ZnMgNa₂B₂N₄ (space group C222)
functional: r2SCAN
volume per atom: 14.4 Å³ per atom

intermetallic VWTaRu (space group F4̄3m)
functional: OFR2
volume per atom: 14.9 Å³ per atom

intermetallic BaIrZn₃ (space group I4mm)
functional: PBEsol
volume per atom: 21.0 Å³ per atom

nickel lead oxide (NiPbO₃) (space group R3c)
functional: HSE06
remark: doubtful: the cells may be in different spin or electronic states, so their differences needn't come from the stated change
volume per atom: 10.9 Å³ per atom

In2Ga2BAs5 (space group I-4m2), +1.5% uniaxial strain along [110]
functional: r2SCAN
volume per atom: 23.1 Å³ per atom

intermetallic BaPdZn₂ (space group R3m)
functional: r2SCAN+SOC
volume per atom: 24.3 Å³ per atom

intermetallic Ta₅Pt (space group P2/m)
functional: HSE06
volume per atom: 17.4 Å³ per atom

rubidium carbide (RbC) (space group Immm)
functional: r2SCAN
volume per atom: 30.4 Å³ per atom

ZnBe₂HgS₂Se₂ (space group Cmm2)
functional: HISS
volume per atom: 19.5 Å³ per atom

tin oxide (SnO) (space group Pmn2₁), -1% isotropic strain within the (001) plane
functional: rVV10
volume per atom: 19.6 Å³ per atom
measured: unstrained SnO (P4/nmm): volume 17.48 Å³/atom (diffraction)

intermetallic ZrTi₂Al₄ (space group I4/mmm)
functional: PBEsol
volume per atom: 16.9 Å³ per atom

InSr₂SbO₆ (space group C2/m)
functional: PBEsol
volume per atom: 13.4 Å³ per atom

KTlCu4Nb2S8 (space group Pm), -2% biaxial strain in the (100) plane
functional: MACE-MPA-0 (machine-learned potential)
volume per atom: 23.9 Å³ per atom

Zn4STe3 (space group I-42m)
functional: HSEsol+SOC
volume per atom: 25.5 Å³ per atom

CdGeAsP (space group I2₁2₁2₁)
functional: LDA
volume per atom: 23.1 Å³ per atom

MgZn2S3 (space group I-4m2)
functional: vdW-DF-cx
volume per atom: 21.1 Å³ per atom